[r²SCAN] Na₆LiSc₁₄As₇S₁₄(011̄2) slab [No. 148]: surface energy = 0.80 J/m²
[r²SCAN] Y₂Zr₃O₉ [No. 2]: static relative permittivity = 38.4
[r²SCAN] Y₆Sc₇Te₁₄ [No. 148]: heat of formation = -1.43 eV atom⁻¹
[r2SCAN, from the Fermi surface] C49 hafnium disilicide: average plasma frequency = 3.92 eV; vs lab value: plasma energy 1.5 eV (Drude parameters from optical data collated by Nava et al.)
[HSE] tungsten oxytetrabromide [No. 79]: calculated electronic band gap = 1.95 eV
[r²SCAN] CuTa₃O₈ [No. 72]: magnetic moment = 0.00 μB/atom
[r2SCAN+rVV10] InAl₄N₅ [No. 4]: K_0 = 197 GPa
[r2SCAN+rVV10] AcInGa(112̄4) slab [No. 186]: surface energy = 1.10 J/m²
[r²SCAN] ZrCoSn [No. 189]: shear modulus = 78 GPa, Young's modulus (Y) = 197 GPa
[r²SCAN] La₁₃Bi₁₁O₂₄Se₁₂(011) slab [No. 38]: surface energy = 0.78 J/m²
[r²SCAN] Cu2MnIn [Fm-3m]: K_0 = 111 GPa
[r²SCAN] ZrTi₃N₃ [No. 160]: heat of formation = -1.69 eV atom⁻¹
[r²SCAN] Ni6GeSi [Fm-3m]: crystallographic density D_x = 8.78 g cm⁻³, energy relative to the most stable decomposition products = 6 meV atom⁻¹, atomisation energy per atom = 4.89 eV atom⁻¹, total DOS at the Fermi energy = 0.52 per eV per atom
[r²SCAN] Li2SrCaCu2Si2S8 [P1]: static relative permittivity = 10.2
[Boltzmann equation in PET-OMat, on a structure that the potential relaxed and DFT didn't] CuHgGe₂O₆ [No. 14], temperature: 300: fractional contribution of the wave-like channel to κ_ph at room temperature from the BTE using a machine-learning potential (MLP) = 38.22 %, four-phonon scattering rate normalized to the total rate for heat-carrying phonons at room temperature (BTE with MLP force constants) = 11.4 %, MFP below which phonons contribute 50% of κ_lat at room temperature (ML potential, BTE) = 7.4 nm, 300 K lattice thermal conductivity (LTC) along a from the Peierls–Boltzmann equation using a machine-learned potential = 0.90 W/m-K, MLIP-BTE κ_l ∥ b at room temperature = 1.01 W/m-K, phonon thermal conductivity along the c axis at room temperature from the BTE with an ML potential = 1.47 W/m-K
[r²SCAN] FePd₄ [No. 87]: largest atom-resolved magnetic moment = 3.56 μB, J_s = 0.74 T, spin polarization ratio at the Fermi energy (absolute value) = 75 %, energy advantage of parallel spin alignment over the best alternative arrangement = 15 meV per magnetic atom
[r²SCAN] BaPd₅Sb₄(001) slab [No. 12]: surface energy = 0.43 J/m²
[ensemble Monte Carlo (on r2SCAN's valleys corrected by HSE06, with an input set by hand)] KInP [C2/m], bands: hse06, direction: fastest, kelvin: 300, field: 100, length: 50, screening: 0.078 (remark: with an input chosen by hand, with couplings borrowed from higher states): peak drift velocity v_p of electrons = 1.17 10⁷ cm/s, electric field to reach 90% of the maximum electron drift velocity = 88 kV/cm, percentage fall in electron velocity from its maximum on doubling the field = 17 %, electron v_d (100 kV/cm) = 1.13 10⁷ cm/s, ensemble-averaged electron energy at a field strength of 100 kV/cm = 0.138 eV, electron ⟨v⟩ over the first 50 nm travelled at F = 100 kV/cm = 1.14 10⁷ cm/s
[r²SCAN] Fe₄CoGa₂(0001) slab [No. 166]: work function φ = 4.42 eV
[r²SCAN] RuBO₃ [No. 167], temperature: 300: four-phonon (4ph) share of scattering among the phonons responsible for heat transport at room temperature from the Peierls–Boltzmann equation in r2SCAN = 2.2 %, cutoff MFP giving half of the total lattice thermal conductivity at room temperature by the BTE with the r2SCAN meta-GGA = 109.6 nm, relative increase in r²SCAN κ_lat at room temperature on removing phonon-isotope scattering = 5.7 %
[r2SCAN+U] Bi₄Cr₃RhO₁₂ [No. 146]: heat of formation = -1.67 eV atom⁻¹
[Boltzmann equation in r2SCAN] KMoF₄ [No. 14], temperature: 300: mean phonon Γ/ω (r2SCAN, 300 K) = 4.7 %, relative coherence contribution to the lattice thermal conductivity at room temperature (r2SCAN) = 41 %
[r²SCAN] Sc₂B₂Se [No. 187]: crystallographic density D_x = 4.61 g cm⁻³, energy relative to the most stable decomposition products = 137 meV atom⁻¹, total DOS at the Fermi energy = 0.39 per eV per atom
[linear response in r2SCAN] In11S16 [P-4m2]: electron-phonon coupling constant λ = 0.51